First-principles data

formula, space group, case, measured, theory, remark, result
Ga2NSb, P3m1, -, -, PBEsol, -, volume 18.7 Å³ per atom
S, R-3m, -, "S (rhombic α, Fddd): density = 2.07 g/cm³ (293 K)", PBE+D3(BJ), -, density 3.240 g/cm³; mean distance to the nearest neighbour 2.543 Å; lattice constant a 3.567 Å; lattice constant c 4.474 Å; shortest distance from S to another atom 2.543 Å
Co4AlLiSe8, F-43m, -, -, r2SCAN, -, formation energy -0.56 eV per atom
MnBaSb2, I4/mmm, biaxially strained by +1% in the (001) plane, "unstrained MnBaSb2 (D023, I4/mmm): a = 4.53, c = 24.34 Å", PBE, -, lattice constant a 4.504 Å; lattice constant c 24.34 Å; density 5.864 g/cm³; mean distance to the nearest neighbour 3.063 Å; shortest distance from Sb to its first shell of neighbours 2.742 Å; longest distance from Sb to its first shell of neighbours 3.185 Å
LiAgClBr, P3m1, biaxially strained by +2% in the (10-10) plane, -, PBE, -, "energy relative to the unstrained cell 1.612 meV/atom; mean in-plane stress, positive in tension 0.571 GPa"
Sn2SSe, Pmn21, -, -, rVV10, -, longest distance from Se to its first shell of neighbours 2.827 Å
HfSe2, -, "sheet, -1% biaxial strain in its plane", -, BLYP, -, ionization energy 6.15 eV
CdZnSSe, P3m1, +1.2% biaxial strain in the (0001) plane, -, Stillinger-Weber (force field), -, "energy relative to the unstrained cell 2.915 meV/atom; mean in-plane stress, positive in tension 1.631 GPa"
chalcopyrite MgSiN2, -, +0.5% uniaxial deformation along [001], -, SCAN, doubtful: the differences between the cells may be largely numerical noise or rounding, hole mass (harmonic mean over directions) 1.473 m_e
zinc blende TiC, F-43m, -, "TiC (NaCl structure, Fm-3m): bulk modulus = 242 GPa (from elastic constants)", PET-OMat-S (machine-learned potential), -, bulk modulus 159 GPa
Zn2SnGeN4, Pc, -, -, PBEsol, -, hole mass (harmonic mean over directions) 0.273 m_e
ZrCrAgTe4, P2/m, -, -, r2SCAN, -, magnetic moment 0.43 μB per atom
Ge5Si7, P3m1, -1% uniaxial deformation along [1-100], -, Tersoff (force field), -, "energy relative to the unstrained cell 0.948 meV/atom; uniaxial stress, positive in tension -1.441 GPa"
Ag, -, -1% uniaxial deformation along [001], -, SCC-DFTB (tight binding), -, "density of states within about 0.2 eV of the Fermi level 0.337 states/eV per atom; mean Fermi velocity 11.67 10⁵ m/s; energy relative to the unstrained cell 0.105 meV/atom; uniaxial stress, positive in tension -0.199 GPa"
SnGeSi14, P-4m2, -, -, SevenNet-l3i5 (machine-learned potential), -, lowest optical phonon at the zone centre (negative if imaginary) 94.85 cm⁻¹
Pt6GeSi2, P-6, at 9 GPa, -, PBE, -, density of states within about 0.2 eV of the Fermi level 0.213 states/eV per atom
CrAgSe2, R3m, biaxially strained by -1.5% in the (11-20) plane, "unstrained CrAgSe2 (R3m): a = 3.681, c = 21.21 Å (300 K, diffraction)", PBE, -, lattice constant a 3.725 Å; lattice constant c 20.76 Å; density 6.251 g/cm³; mean distance to the nearest neighbour 2.526 Å; shortest distance from Cr to its first shell of neighbours 2.510 Å; longest distance from Cr to its first shell of neighbours 2.582 Å
Ti2HfPb3O9, Cmmm, -, -, mBJ, -, computed smallest direct gap 2.868 eV
gamma′-Fe4C, Pm-3m, +2.4% uniaxial strain along [110], -, LDA, -, magnetic moment 1.56 μB per atom
FeCo, Cmmm, biaxially strained by -3% in the (001) plane, -, PBEsol, doubtful, energy relative to the unstrained cell 29.85 meV/atom
HfMgS3, P4mm, -, -, PBEsol, -, formation energy -1.17 eV per atom
Pt3Ru5, Pmm2, -, -, PBE, -, formation energy 0.05 eV per atom
monoclinic NbAlO4, -, "+2.4% uniaxial deformation along [100], cell otherwise fixed", -, MACE-MPA-0 (machine-learned potential), -, "energy relative to the unstrained cell 5.320 meV/atom; uniaxial stress, positive in tension 5.634 GPa"
SiO2, I41/amd, at 4 GPa, SiO2 (P3121) at ambient pressure: volume = 12.62 Å³/atom (diffraction), PET-OMat-S (machine-learned potential), -, volume 8.7 Å³ per atom
InGe2SbTe5, P3m1, -, "InGe2SbTe5 (trigonal, P-3m1): density = 6.4356 g/cm³ (X-ray density from lattice parameters)", r2SCAN+rVV10, -, density 6.380 g/cm³; mean distance to the nearest neighbour 2.946 Å; lattice constant a 4.243 Å; lattice constant c 17.03 Å; mean distance from the In site to its 6 nearest neighbours 3.006 Å
wolframite-type WMgO4, -, biaxially strained by -3% in the (010) plane, unstrained WMgO4 (P2/c): volume = 11.00 Å³/atom (diffraction), r2SCAN, -, volume 10.6 Å³ per atom
In4AlAs5, Cm, -1.5% uniaxial strain along [010], -, PBEsol, -, computed band gap 0.00 eV
Ge3Si3N8, R3, -, -, MACE-MPA-0+D3(BJ) (machine-learned potential), -, shear modulus (Hill average) 119.0 GPa; Young's modulus (Hill average) 303.2 GPa; elastic constant C11 410.1 GPa; elastic constant C12 145.1 GPa; elastic constant C13 116.0 GPa; elastic constant C33 444.1 GPa
InGa3Te2Se2, P3m1, -, -, HSE06@PBE, -, computed smallest direct gap 0.831 eV
HfTi2O6, C2, -, -, PBEsol, -, volume 20.8 Å³ per atom
GeBiSbS4, R3m, biaxially strained by +2% in the (0001) plane, -, LDA, -, "hole mass (harmonic mean over directions) 0.204 m_e; energy relative to the unstrained cell 5.887 meV/atom; mean in-plane stress, positive in tension 2.095 GPa"
GaAl2In3Cu6O12, P-31m, "biaxially strained by +2% in the (0001) plane, cell otherwise fixed", -, PBE, -, computed smallest direct gap 0.537 eV